Calculated properties

DFT-r2SCAN gives Zr3As2 in Pnma a calculated density of 6.96 g/cm^3, a decomposition energy ΔEd (compound minus competing phases) of -20 meV atom⁻¹, an energy of cohesion of 5.76 eV per atom and an electronic DOS g(EF) of 0.52 per eV per atom.
DFT-r2SCAN predicts that Al3NaSi3O11 in P21/c has a shear modulus μ of 22 GPa and a modulus of elasticity of 56 GPa.
r²SCAN+DMFT at 600 K gives CrZn3N4 in Pmn21 a relative DMFT spectral weight of the magnetic ions at the poorer gap edge (taken as 0 for no gap or a gap set by a wide band) of 0.00 %.
Experimentally, V2Cu5O10 (stoiberite, P21/c) has a density of 5 g/cm³. r²SCAN+U gives V2Cu5O10 in P-1 a calculated density of 4.69 g/cm^3 and a decomposition energy ΔEd (compound minus competing phases) of 23 meV atom⁻¹.
DFT-r2SCAN gives Ti2VPt5 in Ibam a calculated density of 15.41 g/cm^3, a decomposition energy ΔEd (compound minus competing phases) of 27 meV atom⁻¹, an energy of cohesion of 6.19 eV per atom and an electronic DOS g(EF) of 0.64 per eV per atom.
DFT-r2SCAN gives Au4Pd4Mg in I4/mmm a heat of formation of -0.30 eV per atom.
the RPA on the volume (on r²SCAN's orbitals) gives RbKO2H2 in I4/m an equilibrium volume V0 within the random phase approximation (RPA) of 13.98 Å3/atom.
r²SCAN+U predicts that CuMn2O6 in Pnnm has a shear modulus μ of 90 GPa and a modulus of elasticity of 234 GPa.
DFT-r2SCAN gives orthorhombic NiMnGe in Pnma a heat of formation of -0.32 eV per atom.
the RPA on the volume (on r²SCAN's orbitals) gives Sn2Li6O7 in P-1 an equilibrium volume V0 within the random phase approximation (RPA) of 10.16 Å3/atom.
DFT-r2SCAN predicts that Sc5Si2Te2 in Cmce has a volume of 21.4 Å3/atom.
Experimentally, GeSe (Pnma) has a bulk modulus of 37.9 GPa. r²SCAN+rVV10 gives rhombohedral GeSe an incompressibility of 39 GPa.
r²SCAN+rVV10 gives the (101) surface of YSb3S6 in P21/m a surface formation energy of 0.30 J/m^2.
r²SCAN+U gives Ni4Bi3LaO12 in P1 a shear modulus μ of 64 GPa and a modulus of elasticity of 167 GPa.
r²SCAN+rVV10 predicts that the TlSeS(10-1) surface in C2 has a surface formation energy of 0.31 J/m^2.
DFT-r2SCAN gives Mn2RaSb2 in I4/mmm an incompressibility of 39 GPa.